First-principles data

According to PBE+D3(BJ), orthorhombic Mg3 Se5 Zn2 [Immm] (remark: without LO-TO splitting) has a highest zone-center phonon of 288 cm-1.

According to PET-OMat-S (machine-learned potential), cubic lanthanum zirconate [Fd-3m] (+0.5% uniaxial strain along [111]) has a volume of 15 Å³/atom. Experiment gives unstrained La2Zr2O7 (Fd-3m) a volume of 14.26 Å³/atom (diffraction).

According to DFT (PBE), rhombohedral Cd1 Cs2 O6 Se2 [R-3m] (-0.75% biaxial strain in the (10-10) plane) has an electron effective mass of 0.64 m_e.

According to DFT (PBE), orthorhombic Mg1 Pb2 S2 Se1 [Immm] (-1.2% biaxial strain in the (001) plane) has a volume of 25 Å³/atom.

According to r2SCAN meta-GGA, ZrRuN2 [R-3m] (+3.6% shear strain between [0001] and [1-100]) has a lowest optical phonon at the zone centre (negative if imaginary) of 81.49 cm⁻¹.

At the WC level, CdHgS2 [R3m] (+1% uniaxial strain along [11-20], other dimensions held) shows a lowest optical phonon at the zone centre (negative if imaginary) of 29.18 cm⁻¹.

At the SevenNet-0 (machine-learned potential) level, cubic Ag1 Cl6 Cs2 Ga1 [Fm-3m] shows a volume of 28 Å³/atom.

At the DFT-LDA level, tetragonal Cd1 O3 Zn2 [I-4m2] (-0.75% biaxial strain in the (001) plane) shows an energy relative to the unstrained cell of 0.369 meV/atom and a mean in-plane stress, positive in tension of -0.634 GPa.

At the PET-OMAD-S (machine-learned potential) level, orthorhombic Al3 As2 Sb1 [Imm2] shows an elastic Debye temperature of 334.6 K.

According to EAM (force field), tetragonal Co1 Fe1 Ni2 [P4/mmm] has a volume of 11 Å³/atom.

At the TPSS level, KScHf2O6 [Amm2] (on the lattice of KScTi2O6) (remark: doubtful) shows an electron effective mass of 2.01 m_e.

According to DFT (PBEsol), orthorhombic Ge1 Se4 Te1 [Cmmm] (at 1.5 GPa) has a longest distance from Ge to its first shell of neighbours of 2.585 Å and a change in volume of -2.582 %.

According to r2SCAN meta-GGA, kesterite-type copper zinc silicon selenide has a shear modulus (Hill average) of 31.83 GPa, a Young's modulus (Hill average) of 83.12 GPa, an elastic constant C11 of 98.51 GPa, an elastic constant C12 of 56.00 GPa and an elastic constant C13 of 58.81 GPa.

According to MACE-MPA-0 (machine-learned potential), trigonal As1 Ga6 N5 [P3m1] (remark: without LO-TO splitting) has a highest zone-center phonon of 656 cm-1.

According to DFT (PBE), rhombohedral Al1 Ga3 N1 P3 [R3m] has a volume of 18 Å³/atom.

According to DFT (PBE), PbSi2S [Cm] has a density of states within about 0.4 eV of the Fermi level of 0.278 states/eV per atom.

At the SevenNet-0 (machine-learned potential) level, tetragonal Ca1 Na1 [P4/mmm] (remark: without LO-TO splitting) shows a highest zone-center phonon of 123 cm-1.

At the r2SCAN meta-GGA level, orthorhombic Hg1 Se1 Sn1 Te1 [Pmm2] (-1% uniaxial strain along [001]) shows a volume of 29 Å³/atom.

At the Stillinger-Weber (force field) level, rhombohedral Cd2 Se1 Te1 [R3m] shows a volume of 31 Å³/atom.

According to PBE+D3(BJ), hexagonal Mo1 Nb1 S2 Se2 [P-6m2] (at 6 GPa) has a volume of 18 Å³/atom.

At the DFT (PBE) level, trigonal Mg1 O6 Zn5 [P3m1] (remark: doubtful: the differences between the cells may be largely numerical noise or rounding) shows an electron effective mass of 0.18 m_e.

At the PW91 level, rutile NbO2 [P42/mnm] (remark: doubtful: it includes the strain energy of another functional's geometry) shows a formation energy of -2.6 eV/atom. Experimentally, NbO2 (P42/mnm) has a formation enthalpy of -797 kJ/mol (rutile type).

According to DFT-LDA, V2O5 [C2/c] (on the lattice of Ta2O5) has a calculated band gap of 1.3 eV. In the lab, unstrained V2O5 (Pmmn) shows a band gap of 2.1 eV.

At the GFN1-xTB (tight binding) level, orthorhombic Al3 As3 Ga2 P2 [Imm2] (-2% biaxial strain in the (100) plane) shows an energy relative to the unstrained cell of 7.263 meV/atom and a mean in-plane stress, positive in tension of -2.657 GPa.

According to rev-vdW-DF2, rhombohedral Ge4 S3 Sn1 Te2 [R3m] has a volume of 24 Å³/atom.

According to PBE+U, monoclinic Cu2 Fe1 Ni1 O4 [P2/c] has a lattice constant a of 5.995 Å, a lattice constant b of 6.089 Å, a lattice constant c of 5.271 Å and a β of the conventional cell of 107.1 °.

According to DFT (PBEsol), rhombohedral Bi2 Fe1 O6 Ru1 [R3] (+1% biaxial strain in the (0001) plane) (remark: doubtful) has a density of states within about 0.2 eV of the Fermi level of 0.667 states/eV per atom and a spin polarisation near the Fermi level of 20.15 %.

At the DFT (PBE) level, Sn2ScTaO6 [P4/mmm] shows a calculated band gap of 1.6 eV.

According to HSE06@PBE, monoclinic Ge2 Hf1 O8 Zr1 [P2] (-0.5% biaxial strain in the (100) plane) has a calculated band gap of 5.5 eV.

According to GLLB-SC, spinel cadmium aluminate (+0.8% uniaxial strain along [001]) has a calculated band gap of 5.0 eV.

According to MACE-MPA-0 (machine-learned potential), spinel CuCr4FeS8 has a formation energy of -0.6 eV/atom.

At the r2SCAN+rVV10 level, trigonal C1 Ge2 Sn1 Ti2 [P3m1] shows a density of states within about 0.2 eV of the Fermi level of 0.514 states/eV per atom.